At the r2SCAN level, LaScPd2 (P4/mmm, No. 123) shows a unit cell dimension a of 3.423 Å and a c lattice constant of 7.169 Å.
At the r2SCAN level, the Sn_In defect (site 3 of 3) in InAlSb2 (Pm, No. 6) (substituted fraction x = 1/12) shows a unit cell dimension a of 7.823 Å, a lattice parameter b of 4.504 Å, a c lattice constant of 11.02 Å, a mean dopant–neighbour distance over the 4 closest atoms of 2.873 Å and an atomic volume change ΔΩ/Ω0 of 0.718 %.
According to r2SCAN, CaNb3O6 (Immm, No. 71) has a unit cell dimension a of 6.677 Å, a lattice parameter b of 7.081 Å and a c lattice constant of 10.28 Å.
According to r2SCAN, Zr3PtPd2Al3 (P-62m) has a unit cell dimension a of 6.865 Å, a c lattice constant of 3.912 Å, a calculated density of 7.931 g/cm³, a ⟨dNN⟩ of 2.679 Å and a min. internuclear distance of 2.590 Å.
At the PBEsol level, the Pb_La defect in La2NiO4 (Cmce, No. 64) (doped with 12.5% lead) shows a unit cell dimension a of 5.352 Å, a lattice parameter b of 12.62 Å, a c lattice constant of 5.355 Å, a mean dopant–neighbour distance over the 8 closest atoms of 2.702 Å and an atomic volume change ΔΩ/Ω0 of -0.291 %.
According to PBEsol, baddeleyite titanium(IV) oxide has a unit cell dimension a of 4.780 Å, a lattice parameter b of 4.861 Å, a c lattice constant of 5.002 Å and an angle β between the conventional lattice vectors a and c of 100.1 °.
At the r2SCAN level, Si substituting for Cu in infinite-layer SrCuO2 (P4/mmm) (25% Si) shows a unit cell dimension a of 3.942 Å, a c lattice constant of 3.642 Å, a mean dopant–neighbour distance over the 4 closest atoms of 1.618 Å and an atomic volume change ΔΩ/Ω0 of 7.517 %.
According to PBEsol, Pd2NiZn (P4/mmm, No. 123) has a unit cell dimension a of 4.240 Å and a c lattice constant of 2.907 Å.
According to r2SCAN, CaPt4Ag (F-43m) has a unit cell dimension a of 7.537 Å.
According to r2SCAN, the Mn_V defect (site 3 of 3) in Ti4V3C3N4 (R3m, No. 160) (doped with 16.7% manganese) (remark: doubtful) has a unit cell dimension a of 2.996 Å, a c lattice constant of 51.38 Å, a mean dopant–neighbour distance over the 6 closest atoms of 2.142 Å and an atomic volume change ΔΩ/Ω0 of 1.893 %.
In the lab, TiFe2Si (Fm-3m) shows a = 5.72 Å (film, X-ray diffraction). At the r2SCAN level, full-Heusler TiFe2Si shows a unit cell dimension a of 5.645 Å, a calculated density of 6.930 g/cm³, a ⟨dNN⟩ of 2.444 Å and a mean Fe–neighbor distance (8 nearest neighbors) of 2.444 Å.
At the HSE06 level, NaZr2VF11 (C2/m, No. 12) shows a unit cell dimension a of 9.191 Å, a lattice parameter b of 6.796 Å and a c lattice constant of 7.811 Å.
According to PBEsol, N substituting for S in KGdS2 (R-3m) (7.14% N) has a unit cell dimension a of 3.999 Å, a c lattice constant of 21.77 Å and an atomic volume change ΔΩ/Ω0 of -1.842 %.
According to r2SCAN, SrCa2Ga2 (P4/mbm, No. 127) has a unit cell dimension a of 8.233 Å and a c lattice constant of 4.455 Å.
According to r2SCAN, the In_Zn defect (site 3 of 4) in Zn8S7Se (P-4m2, No. 115) (doped with 12.5% indium) has a unit cell dimension a of 3.875 Å, a c lattice constant of 22.49 Å, a mean dopant–neighbour distance over the 4 closest atoms of 2.662 Å and an atomic volume change ΔΩ/Ω0 of 5.812 %.
According to r2SCAN, the Sn_Ga defect in V6PtGa (Pm-3, No. 200) (substituted fraction x = 1/4) has a unit cell dimension a of 4.791 Å, a mean dopant–neighbour distance over the 12 closest atoms of 2.754 Å and an atomic volume change ΔΩ/Ω0 of 1.426 %.